DFT results

HSE06 gives ordered Al<sub>0.8</sub>Ga<sub>0.2</sub>P<sub>0.8</sub>As<sub>0.2</sub> [No. 44] a theoretical smallest direct gap of 2.298 eV.
LDA+SOC gives TaFeAuAl [No. 216] (remark: not the ground state) a net magnetic moment of 0.33 μB per atom.
HSE06 gives HfNH [No. 216] a theoretical band gap of 3.02 eV.
HSE06 predicts that Li<sub>2</sub>AuCu<sub>3</sub> [No. 123] has a theoretical band gap of 0.00 eV.
SevenNet-l3i5 (machine-learned potential) gives B<sub>5</sub>N<sub>4</sub>P [No. 119] (remark: doubtful: it relaxed to a cell whose proportions differ from the given one's by over 8%; without LO-TO splitting) a highest zone-center phonon frequency of 1143 cm⁻¹.
PBEsol gives HfV<sub>2</sub>In<sub>4</sub> [No. 139] a formation energy of 0.09 eV per atom.
r²SCAN predicts that Na<sub>3</sub>VH<sub>6</sub> [No. 148] has a net magnetic moment of 0.20 μB per atom.
PBEsol gives Au<sub>2</sub>SnSTe<sub>2</sub> [No. 156] (remark: without LO-TO splitting) a highest zone-center phonon frequency of 179 cm⁻¹.
LDA gives Sc2AlHg [Fm-3m] a density of states within about 0.2 eV of the Fermi level of 0.910 states/eV per atom, a mean Fermi velocity of 2.453 10⁵ m/s, a shear modulus (Hill average) of 30.63 GPa, a Young's modulus (Hill average) of 82.64 GPa, an elastic constant C11 of 101.0 GPa and an elastic constant C12 of 86.46 GPa.
HSE06 gives ScGe2TaO8 [I-4] (remark: doubtful: it includes the strain energy of another functional's geometry) a formation energy of -2.51 eV per atom.
r²SCAN gives Na<sub>2</sub>Fe<sub>2</sub>OSe<sub>2</sub> [No. 139] a largest spin moment on one atom of 3.431 μB. As measured, it has an ordered moment of 3 μB (powder, for Fe, 57Fe Mössbauer hyperfine field extrapolated to 0 K).
r²SCAN gives In3Ga3As2Sb4 [P3m1] (remark: without LO-TO splitting) a highest zone-center phonon frequency of 248 cm⁻¹.
PBEsol+D3(BJ) gives SrCuP [P63/mmc] a volume of 19.3 Å³ per atom.
r²SCAN gives BeSe (beryllium selenide) [No. 136] (+1% [001] uniaxial strain) (remark: without LO-TO splitting) a highest zone-center phonon frequency of 560 cm⁻¹. When BeSe (F-43m) is measured, the highest zone-centre phonon is 501 cm⁻¹ (film, Raman scattering).
r²SCAN+D4 gives ordered Mg<sub>0.8</sub>Hg<sub>0.2</sub>S<sub>0.2</sub>Te<sub>0.8</sub> [No. 160] a volume of 31.4 Å³ per atom.
PET-OMat-S (machine-learned potential) gives TlMgYCl<sub>6</sub> [No. 149] (remark: without LO-TO splitting) a highest zone-center phonon frequency of 278 cm⁻¹.